Computed values

Within PBE+D3(BJ), Al2Ga6Se7Te in P3m1 (under an applied pressure of 8 GPa) is found to have a calculated E_gap of 0.00 eV.
Ge2O8SiSn in Imm2 (under an applied pressure of 12 GPa) was studied in DFT (PBEsol), where its calculated direct band gap equals 2.366 eV.
Within DFT (PBEsol), cubic O3RuSr in Pm-3m is found to have a V/N of 11.9 Å³ per atom. In experiments on O3RuSr (Pnma), the volume is 12.08 Å³/atom (diffraction).
Within HSE03, ScY2AlO6 in R3 (on the lattice of ScIn2AlO6) is found to have a calculated E_gap of 6.15 eV.
MgPdZn in Imma was studied in SevenNet-l3i5 (machine-learned potential) (remark: without LO-TO splitting), where its highest-frequency Γ mode without LO–TO splitting equals 312 cm⁻¹.
Ag3Bi2K3 in P-6m2 was studied in r2SCAN meta-GGA, where its a-axis lattice constant equals 5.446 angstrom, its cell length c equals 9.867 angstrom, its ρ_calc equals 5.628 g cm⁻³ and its ⟨dNN⟩ equals 3.080 angstrom.
Within DFT-LDA, Ga2La in P6/mmm (with the lattice vectors of SrGa2) is found to have a calculated E_gap of 0.00 eV. Experimentally, unstrained Ga2La (P6/mmm) has a band gap of 0 eV (a metal, no gap).
As2CaGaLi in P3m1 (-2.4% (0001) biaxial strain) was studied in DFT (PBEsol), where its V/N equals 20.1 Å³ per atom.
Within r2SCAN+rVV10, SSe5Sn3 in P3m1 is found to have a me* of 0.29 m₀.
InAlSb2 in P3m1 (-0.5% biaxial strain in the (0001) plane) was studied in DFT (PBE), where its calculated E_gap equals 0.46 eV.
NaPbMnF6 in P321 was studied in r2SCAN meta-GGA, where its maximum atom-resolved spin moment equals 3.770 μB.
Al3As2N in P3m1 was studied in MACE-MPA-0 (machine-learned potential), where its V/N equals 18.5 Å³ per atom.
2H-SiC in P63mc was studied in PBE+D3(BJ), where its V/N equals 10.2 Å³ per atom. In the lab, it shows a volume of 10.34 Å³/atom (diffraction).
thortveitite-type In2O7Si2 (under uniaxial strain of -1.2% in the [100] direction) was studied in PBE+D3 (remark: doubtful), where its direction-averaged hole mass mh (harmonic mean) equals 2.146 m₀.
Within HSE06 hybrid DFT, CdMgSSe in P3m1 is found to have a calculated E_gap of 2.17 eV.
Within DFT (PBE), CsFeSe2 in Immm (↑↓↑↓ spin stacking of (100) planes) is found to have a magnetic moment of 0.00 Bohr magnetons per atom.